[r²SCAN] MnIn12 (Im-3), at a pressure of 3 GPa: a = 8.499 Å, density = 7.750 g/cm3, ⟨d_NN⟩ = 3.065 Å, minimum distance from In to its nearest neighbors = 3.065 Å, longest In bond length in the first coordination shell = 3.250 Å, change in cell volume = -5.883 %
[HSE06] Zn2SiO4-V (Imma), +1.5% biaxial strain in the (001) plane: a = 5.838 Å, unit-cell parameter b = 11.70 Å, c-axis length = 8.281 Å, density = 5.234 g/cm3, ⟨d_NN⟩ = 1.796 Å, minimum distance from Si to its nearest neighbors = 1.639 Å [measured: Zn2SiO4 (Imma): a = 5.74, b = 11.507, c = 8.396 Å (diffraction, on the paper's own axes); unstrained Zn2SiO4 (beta (modified spinel), Imma): density = 5.34 g/cm³]
[r²SCAN] Ti3V3MoFe (R-3): a = 7.032 Å, c-axis length = 16.09 Å, density = 6.480 g/cm3, ⟨d_NN⟩ = 2.408 Å
[GGA-PBEsol] Y2MnNi4P3 (P-4m2): a = 3.828 Å, c-axis length = 9.483 Å, density = 6.698 g/cm3, ⟨d_NN⟩ = 2.383 Å
[HSE06+D3] C4H5BrClN3 (P-1), biaxial ε_∥ = +4.5%, (001) plane: a = 6.131 Å, unit-cell parameter b = 7.645 Å, c-axis length = 8.107 Å, density = 1.954 g/cm3, ⟨d_NN⟩ = 1.236 Å, minimum distance from Br to its nearest neighbors = 1.869 Å
[GGA-PBEsol] CABB double perovskite, biaxial ε_∥ = +3%, (111) plane: a = 11.29 Å, density = 4.918 g/cm3, ⟨d_NN⟩ = 3.016 Å, minimum distance from Br to its nearest neighbors = 2.786 Å, longest Br bond length in the first coordination shell = 2.858 Å, strain perpendicular to the (111) plane = -3.446 % [measured: unstrained Cs2AgBiBr6 (cubic double perovskite, Fm-3m): a = 11.25 Å (powder X-ray diffraction)]
[r²SCAN] Ti2Nb7 (C2/m), at a pressure of 2 GPa: a = 13.52 Å, unit-cell parameter b = 4.632 Å, c-axis length = 5.434 Å, density = 7.826 g/cm3, ⟨d_NN⟩ = 2.782 Å, average distance from the Ti site to its 8 nearest neighbors = 2.860 Å
[r²SCAN] CaVCrB6 (Imm2), biaxial ε_∥ = -1.6%, (001) plane: a = 3.004 Å, unit-cell parameter b = 6.579 Å, c-axis length = 8.348 Å, density = 4.184 g/cm3, ⟨d_NN⟩ = 1.949 Å, minimum distance from V to its nearest neighbors = 2.141 Å
[r²SCAN] Ru5Co2Ni (R-3m): a = 4.188 Å, c-axis length = 20.56 Å, density = 10.87 g/cm3, ⟨d_NN⟩ = 2.521 Å
[GGA-PBEsol] dicobalt germanide (Pnma), +1.6% [010] uniaxial strain: a = 4.935 Å, unit-cell parameter b = 3.831 Å, c-axis length = 7.084 Å, density = 9.448 g/cm3, ⟨d_NN⟩ = 2.354 Å, minimum distance from Ge to its nearest neighbors = 2.334 Å [measured: Co2Ge (orthorhombic Co2Si-type, Pnma): a = 5.02, b = 3.82, c = 7.26 Å (XRD, on the paper's own axes); unstrained Co2Ge (hexagonal, P63/mmc): density = 8.91 g/cm³ (theoretical)]
[PBE+U] ScCo2NbO6 (R3): a = 5.259 Å, c-axis length = 14.29 Å
[GGA-PBEsol] RuCoNi2 (Imm2): a = 2.516 Å, unit-cell parameter b = 8.171 Å, c-axis length = 4.381 Å, density = 10.23 g/cm3, ⟨d_NN⟩ = 2.496 Å
[r²SCAN] ZrNbZn6 (Amm2): a = 7.872 Å, unit-cell parameter b = 5.635 Å, c-axis length = 16.88 Å, density = 7.670 g/cm3, ⟨d_NN⟩ = 2.759 Å
[GGA-PBEsol] triiron aluminide (Fm-3m), -2.4% [111] uniaxial strain: a = 5.633 Å, density = 7.234 g/cm3, ⟨d_NN⟩ = 2.390 Å, minimum distance from Fe to its nearest neighbors = 2.388 Å, longest Fe bond length in the first coordination shell = 2.456 Å, ⟨ε_⊥⟩ = 0.410 % [measured: unstrained Fe3Al (Fm-3m): density = 6.7 g/cm³; unstrained Fe3Al (face-centred cubic, Fm-3m): a = 5.78 Å]
[HSE06] FeBi2F8 (C2/m), biaxial ε_∥ = +1%, (001) plane: a = 10.09 Å, unit-cell parameter b = 7.414 Å, c-axis length = 4.736 Å, density = 6.263 g/cm3, ⟨d_NN⟩ = 2.110 Å, minimum distance from Bi to its nearest neighbors = 2.137 Å
[r²SCAN] RuPd5 (C2/m), +0.8% [100] uniaxial strain: a = 4.798 Å, unit-cell parameter b = 8.220 Å, c-axis length = 4.757 Å, density = 11.91 g/cm3, ⟨d_NN⟩ = 2.716 Å, minimum distance from Pd to its nearest neighbors = 2.677 Å